NbHfN2 in P-6m2 | PBEsol | average volume per atom 10.9 Å3/atom
ilmenite-type magnesium metagermanate in R-3 | PET-MAD-S 1.6 (machine-learned potential) | average volume per atom 9.7 Å3/atom [lab value: volume 9.67 Å³/atom (diffraction)]
B4NSb3 in Pmm2 | PET-MAD-S 1.6+D3(BJ) (machine-learned potential) | average volume per atom 14.6 Å3/atom
K in Im-3m | PBEsol (remark: doubtful) | average volume per atom 70.6 Å3/atom [lab value: volume 71.77 Å³/atom (66 K, diffraction)]
magnesium hydride in Pnma | PW91 | average volume per atom 8.3 Å3/atom [lab value: MgH2 (P42/mnm): volume 10.27 Å³/atom (diffraction)]
BiIn2Al2As2Sb in Pmm2 | PET-OMAD-S (machine-learned potential) | average volume per atom 29.1 Å3/atom
Ti2Hg3MgSe8 in C2 | PBE | average volume per atom 28.9 Å3/atom
WSTe in R3m | PBE+D3(BJ) | average volume per atom 20.2 Å3/atom
hexagonal manganese arsenide | PET-OMat-S (machine-learned potential) | average volume per atom 15.8 Å3/atom [lab value: MnAs (Pnma): volume 16.73 Å³/atom (diffraction)]
AlGaTi2 in P4/mmm, under biaxial strain of +0.75% in the (001) plane | r2SCAN | average volume per atom 15.9 Å3/atom
Zn5S4Se in R3m | LDA | average volume per atom 19.6 Å3/atom
MoNb in Cmmm | PBE+D2 | average volume per atom 16.8 Å3/atom